| Compound | Symmetry | System | Functional | Volume [Å³/atom] | lab value |
|---|---|---|---|---|---|
| CN₄Ta₅ | P6₃/mmc, #194 | - | DFT (r2SCAN) | 11 | - |
| B₂₀CaMo₄Sn₃Zr₈ | P3̄1m, #162 | - | DFT (r2SCAN) | 13 | - |
| CuHf3V8O24 | P-1 | - | hybrid DFT (HSE06) | 13 | - |
| In₂Se₂Te | R3̄m, #166 | - | HSE06+D3 | 26 | - |
| Ba₇KNb₄O₂₄Sc₄ | P4̄3m, #215 | - | DFT-PBEsol | 14 | - |
| ordered LiBa₀.₅Ca₀.₅AlN₂ | P2₁/c, #14 | - | DFT (r2SCAN) | 13 | - |
| 2H-VSe2 | P63/mmc | - | r2SCAN+rVV10 | 21 | - |
| MgFe7Sc15InS32 | R3m | - | DFT (r2SCAN) | 21 | - |
| tin(IV) oxide (SnO₂) | Pnma, #62 | - | r2SCAN+rVV10 | 13 | SnO2 (P42/mnm): volume = 11.92 Å³/atom (diffraction) |
| Bi12In19GaO48 | C2 | no spin | r2SCANh | 15 | - |
| Er₂RhSi₃ | Fmmm, #69 | - | r2SCAN+rVV10 | 18 | Er2RhSi3 (P-62c): volume = 18.24 Å³/atom (diffraction) |
| AlNiO₂ | C2/m, #12 | - | DFT (r2SCAN) | 10 | - |
| AlC₃FNSi₃ | P3̄m1, #164 | - | r2SCAN+rVV10 | 11 | - |
| LiNd3CuSn(SO4)4(TeO3)4 | P1 | - | r2SCAN+U | 14 | - |
| Lu3Ti2Pt3 | P63/mcm | - | DFT (r2SCAN) | 20 | - |
| RhPtP4 | P21/c | - | DFT (r2SCAN) | 15 | - |
| Ca₁₁Ge₁₇O₄₈Pt₂ | P1, #1 | - | hybrid DFT (HSE06) | 12 | - |
| Al₃Ni₂Pt | Cmmm, #65 | - | DFT (r2SCAN) | 15 | - |
| Bi4Si3O12 | I-43d | - | r2SCAN+rVV10 | 14 | volume = 14.32 Å³/atom (diffraction) |
| Fe₃NiZr₂ | P4̄3m, #215 | - | DFT (r2SCAN) | 15 | - |
| Mo₃Ta₄TeTi | P4/nmm, #129 | - | rev-vdW-DF2 | 18 | - |
| lithium metaarsenate (LiAsO₃) | C2/c, #15 | - | HSEsol | 11 | volume = 11.80 Å³/atom (diffraction) |
| K4IrO5 | I4 | - | DFT (r2SCAN) | 17 | - |
| AuGaO₂ | P4₂/mmc, #131 | - | DFT (r2SCAN) | 15 | - |
| palladium monoselenide (PdSe) | P4₂/m, #84 | - | r2SCAN+rVV10 | 20 | PdSe (P42/mbc): volume = 19.50 Å³/atom (153 K, diffraction) |
| MgAl2SnN4 | P-421c | - | DFT (r2SCAN) | 12 | - |
| AlCNSi | P3m1, #156 | - | r2SCAN+rVV10 | 11 | - |
| CoLa₂LiO₆ | P2₁/c, #14 | - | DFT (r2SCAN) | 11 | - |
| HfNb₅S₈ | Pm, #6 | - | DFT (r2SCAN) | 20 | - |
| ordered Na₀.₂Li₀.₈H | R3̄m, #166 | - | DFT (r2SCAN) | 9 | - |
| antimony arsenide (SbAs) | R3m, #160 | - | r2SCAN+D4 | 26 | SbAs (R-3m): volume = 25.35 Å³/atom (diffraction) |
| F₂₁H₁₆In₂KMgN₄Zn₆ | P1, #1 | - | DFT (r2SCAN) | 9 | - |